[WC] PbPt2O3 (#65): near-Fermi-level density of states (DOS, window half-width ≈ 0.2 eV) = 0.479 states/eV per atom
[DFT-LDA] Heusler Rh2CuSn (Fm-3m): V/N = 14 Å³ per atom [expt.: volume 14.51 Å³/atom (diffraction)]
[GGA-PBEsol] AgSbS2 (#148): formation energy per atom = -0.2 eV atom⁻¹ [expt.: AgSbS2 (phase not stated): formation enthalpy -103 kJ/mol (298 K, EMF)]
[GGA-PBEsol] bcc Ag: V/N = 17 Å³ per atom [expt.: Ag (Fm-3m): volume 16.87 Å³/atom (diffraction)]
[SevenNet-l3i5 (machine-learned potential)] Na2CoGeO4 (Pmn21), +2% biaxial strain in the (100) plane, other dimensions held: strain energy per atom = 5.242 meV per atom, average in-plane normal stress (+ tensile, − compressive) = 2.908 GPa
[GGA-PBEsol] TaWC2 (#166), +1.6% [1-100] uniaxial strain, lateral dimensions fixed: near-Fermi-level density of states (DOS, window half-width ≈ 0.2 eV) = 0.379 states/eV per atom, mean Fermi velocity ⟨v_F⟩ = 7.276 10⁵ m/s, strain energy per atom = 5.240 meV per atom, σ (uniaxial, tension positive) = 9.639 GPa
[r2SCAN meta-GGA] RuCo3NiSi10 (Cm): minimum first-shell distance around Ru = 2.410 Å, maximum distance from Ru to its first-shell neighbors = 2.441 Å
[PET-MAD-S 1.6 (machine-learned potential)] Li2CuBi (#225), under 12 GPa pressure: softest optical mode frequency at q = 0 (negative if unstable) = 77.42 cm^-1
[GGA-PBEsol] GaVC2 (#8), (001) in-plane biaxial strain of +3%: m_e* = 1.49 m0
[BLYP] SrMn2As2 (P-3m1), +1.6% biaxial strain in the (0001) plane, other dimensions held: maximum atom-resolved spin moment = 4.014 μB [expt.: unstrained SrMn2As2 (trigonal CaAl2Si2-type, P-3m1): ordered moment 3.6 μB (for Mn, neutron diffraction)]
[GGA-PBE] zinc blende CuCl, uniaxially strained by +3% along [110]: softest optical mode frequency at q = 0 (negative if unstable) = 121.1 cm^-1
[PBE+D3] zinc blende GaAs, [110]–[001] shear strain: +1.5%: softest optical mode frequency at q = 0 (negative if unstable) = 261.3 cm^-1